Task: estimate the r2SCAN result for Al4NPAs2 in P-4m2.
Answer: theoretical density 3.423 g/cm³, mean nearest-neighbour (NN) spacing 2.247 Å, a-axis lattice constant 3.762 Å, c 10.38 Å and mean first-shell distance at the Al site 2.264 Å

Task: estimate the HSE06 result for Pb4CaTe5 in I4/m.
Answer: theoretical density 7.299 g/cm³, mean nearest-neighbour (NN) spacing 3.226 Å, a-axis lattice constant 10.27 Å, c 6.506 Å and average of the 6 shortest interatomic distances from the Te site 3.249 Å

Q: What does r2SCAN give for Au2BeGeO4 in I-4?
A: The theoretical density is 9.330 g/cm³, the mean nearest-neighbour (NN) spacing is 1.851 Å, the a-axis lattice constant is 4.944 Å, the c is 7.857 Å and the average of the 4 shortest interatomic distances from the Au site is 2.428 Å.

Q: What does r2SCAN give for Zr4HfC4P in I4/mmm?
A: The theoretical density is 7.339 g/cm³, the mean nearest-neighbour (NN) spacing is 2.325 Å, the a-axis lattice constant is 3.427 Å, the c is 23.98 Å and the average of the 6 shortest interatomic distances from the P site is 2.479 Å.

Q: What does PBEsol give for AlCu2F5 in Immm?
A: The theoretical density is 4.759 g/cm³, the mean nearest-neighbour (NN) spacing is 1.907 Å, the a-axis lattice constant is 3.575 Å, the cell parameter along the b axis is 5.184 Å, the c is 9.379 Å and the average of the 6 shortest interatomic distances from the Cu site is 2.305 Å.

Q: What does r2SCAN give for Cr3ZrHf2N6 in P-62m?
A: The theoretical density is 9.483 g/cm³, the mean nearest-neighbour (NN) spacing is 2.118 Å, the a-axis lattice constant is 5.016 Å, the c is 5.531 Å and the average of the 6 shortest interatomic distances from the Cr site is 2.070 Å.

Q: What does r2SCAN give for Zr2Ca2N5 in P4/mmm?
A: The theoretical density is 3.985 g/cm³, the mean nearest-neighbour (NN) spacing is 2.224 Å, the a-axis lattice constant is 4.006 Å, the c is 8.639 Å and the mean first-shell distance at the Ca site is 3.103 Å.

Q: What does r2SCAN give for BiInSe2 in C2/c?
A: The theoretical density is 7.006 g/cm³, the mean nearest-neighbour (NN) spacing is 2.736 Å, the a-axis lattice constant is 17.89 Å, the cell parameter along the b axis is 3.816 Å, the c is 6.915 Å and the cell angle beta (conventional cell) is 104.6 °.

Task: estimate the r2SCAN result for Al5InSbAs5 in P3m1.
Answer: theoretical density 4.163 g/cm³, mean nearest-neighbour (NN) spacing 2.486 Å, a-axis lattice constant 4.111 Å, c 20.34 Å and average of the 4 shortest interatomic distances from the Sb site 2.644 Å

Q: What does r2SCAN give for Ti3Te in Pm-3n (-1% uniaxial strain along [001])?
A: The theoretical density is 6.509 g/cm³, the mean nearest-neighbour (NN) spacing is 2.652 Å, the distance from tellurium to the closest atom in its first coordination shell is 2.878 Å, the maximum distance from Te to its first-shell neighbors is 2.901 Å and the ⟨ε_⊥⟩ is 0.273 %.

Task: estimate the r2SCAN result for Ti2NbSn in P42/mmc.
Answer: theoretical density 6.969 g/cm³, mean nearest-neighbour (NN) spacing 2.701 Å, a-axis lattice constant 5.307 Å, c 5.199 Å and average of the 14 shortest interatomic distances from the Nb site 3.068 Å

Task: estimate the r2SCAN result for AgMnF6 in R-3.
Answer: theoretical density 4.579 g/cm³ and mean nearest-neighbour (NN) spacing 1.864 Å

Task: estimate the r2SCAN result for ScMgNO in Pbcm.
Answer: theoretical density 3.341 g/cm³, mean nearest-neighbour (NN) spacing 2.052 Å, a-axis lattice constant 7.314 Å, cell parameter along the b axis 6.132 Å, c 4.400 Å and average of the 5 shortest interatomic distances from the Sc site 2.156 Å

Q: What does HSE06+D3 give for BaCaP2Te3Se3 in P1?
A: The theoretical density is 4.635 g/cm³, the mean nearest-neighbour (NN) spacing is 2.452 Å, the a-axis lattice constant is 7.026 Å, the cell parameter along the b axis is 7.346 Å, the c is 7.655 Å and the average of the 6 shortest interatomic distances from the Ba site is 3.439 Å.

Q: What does HSE06 give for Cu2Na4I5Cl in C2/m?
A: The theoretical density is 4.170 g/cm³, the mean nearest-neighbour (NN) spacing is 2.795 Å, the a-axis lattice constant is 7.735 Å, the cell parameter along the b axis is 12.93 Å, the c is 7.755 Å and the cell angle beta (conventional cell) is 114.1 °.

Task: estimate the PBEsol result for wurtzite mercury telluride in P63mc.
Answer: theoretical density 7.866 g/cm³, mean nearest-neighbour (NN) spacing 2.822 Å, a-axis lattice constant 4.603 Å, c 7.553 Å and average of the 4 shortest interatomic distances from the Hg site 2.823 Å
Measurements on HgTe (F-43m) find a density of 8.17 g/cm³.

Task: estimate the HSE06 result for Zn2CdHgTeSe3 in Pm.
Answer: theoretical density 6.088 g/cm³, mean nearest-neighbour (NN) spacing 2.565 Å, a-axis lattice constant 7.365 Å, cell parameter along the b axis 4.259 Å, c 14.27 Å and cell angle beta (conventional cell) 99.99 °

Q: What does r2SCAN give for VO (vanadium monoxide) in I-4m2?
A: The theoretical density is 4.737 g/cm³ and the mean nearest-neighbour (NN) spacing is 1.972 Å.
Measurements on VO (Fm-3m) find a density of 5.76 g/cm³ (288 to 298 K).

Q: What does r2SCAN give for Bi2TiHf3As2 in P-3m1 (P-3m1 order with 0% unlike pairs)?
A: The theoretical density is 10.96 g/cm³, the mean nearest-neighbour (NN) spacing is 2.713 Å, the a-axis lattice constant is 3.903 Å and the c is 26.43 Å.

Q: What does r2SCAN give for AlCd5Ag4 in P4/mmm?
A: The theoretical density is 8.956 g/cm³, the mean nearest-neighbour (NN) spacing is 2.948 Å, the a-axis lattice constant is 3.082 Å, the c is 19.92 Å and the average of the 12 shortest interatomic distances from the Cd site is 2.996 Å.

Task: estimate the HSE06 result for MgSc2SiO6 in P-6m2.
Answer: theoretical density 3.696 g/cm³, mean nearest-neighbour (NN) spacing 1.871 Å, a-axis lattice constant 3.331 Å, c 11.14 Å and average of the 5 shortest interatomic distances from the Si site 1.806 Å

Task: estimate the r2SCAN result for HgS (mercury sulfide) in R3m.
Answer: theoretical density 7.380 g/cm³, mean nearest-neighbour (NN) spacing 2.569 Å, a-axis lattice constant 4.200 Å, c 51.40 Å and average of the 4 shortest interatomic distances from the Hg site 2.571 Å
Experimentally, HgS (phase not stated) has a density of 8.1 g/cm³ (given as specific gravity).

Task: estimate the r2SCAN result for Ag3Co2Hf3 in P-62m.
Answer: theoretical density 12.03 g/cm³, mean nearest-neighbour (NN) spacing 2.681 Å, a-axis lattice constant 7.084 Å, c 3.103 Å and average of the 12 shortest interatomic distances from the Ag site 2.950 Å

Task: estimate the r2SCAN result for TaTiGe2Si2 in F222.
Answer: theoretical density 7.924 g/cm³, mean nearest-neighbour (NN) spacing 2.583 Å, a-axis lattice constant 4.877 Å, cell parameter along the b axis 8.465 Å, c 8.736 Å and average of the 10 shortest interatomic distances from the Ta site 2.740 Å

Q: What does rev-vdW-DF2 give for NbReS4 in R3m?
A: The theoretical density is 6.274 g/cm³, the mean nearest-neighbour (NN) spacing is 2.435 Å, the a-axis lattice constant is 3.284 Å, the c is 34.63 Å and the average of the 6 shortest interatomic distances from the Nb site is 2.466 Å.

Task: estimate the r2SCAN result for Al2NiCo in P21/m.
Answer: theoretical density 5.921 g/cm³, mean nearest-neighbour (NN) spacing 2.426 Å, a-axis lattice constant 5.034 Å, cell parameter along the b axis 2.666 Å, c 7.172 Å and cell angle beta (conventional cell) 90.20 °

Q: What does r2SCAN give for GaW3Ta2 in Cmmm?
A: The theoretical density is 16.65 g/cm³, the mean nearest-neighbour (NN) spacing is 2.743 Å, the a-axis lattice constant is 4.425 Å, the cell parameter along the b axis is 13.30 Å, the c is 3.333 Å and the average of the 14 shortest interatomic distances from the Ga site is 2.939 Å.

Q: What does PBEsol give for LaMnSi2 in Cmcm?
A: The theoretical density is 5.781 g/cm³, the mean nearest-neighbour (NN) spacing is 2.538 Å, the a-axis lattice constant is 4.108 Å, the cell parameter along the b axis is 17.52 Å, the c is 3.991 Å and the average of the 4 shortest interatomic distances from the Mn site is 2.362 Å.
When it is measured, a = 4.191, b = 17.68, c = 4.073 Å (powder X-ray diffraction, on the paper's own axes).

Q: What does r2SCAN give for ordered Ir3Sn0.5Ge0.5 in P42/mcm?
A: The theoretical density is 18.53 g/cm³, the mean nearest-neighbour (NN) spacing is 2.589 Å, the a-axis lattice constant is 5.365 Å and the c is 8.373 Å.

Task: estimate the r2SCAN result for Ir2W3Zr3 in Pmm2.
Answer: theoretical density 14.49 g/cm³, mean nearest-neighbour (NN) spacing 2.638 Å, a-axis lattice constant 5.167 Å, cell parameter along the b axis 5.173 Å, c 5.185 Å and average of the 14 shortest interatomic distances from the W site 3.003 Å

Task: estimate the r2SCAN result for Fe6C3N2 in R-3m (remark: doubtful: a missing or small moment may come from starting with too little spin, or none).
Answer: theoretical density 6.665 g/cm³, mean nearest-neighbour (NN) spacing 1.829 Å, a-axis lattice constant 3.170 Å, c 34.29 Å and mean first-shell distance at the Fe site 1.838 Å

Task: estimate the r2SCAN result for CdZn2O3 in P3m1.
Answer: theoretical density 6.077 g/cm³, mean nearest-neighbour (NN) spacing 1.996 Å, a-axis lattice constant 3.316 Å, c 8.355 Å and average of the 4 shortest interatomic distances from the Cd site 2.171 Å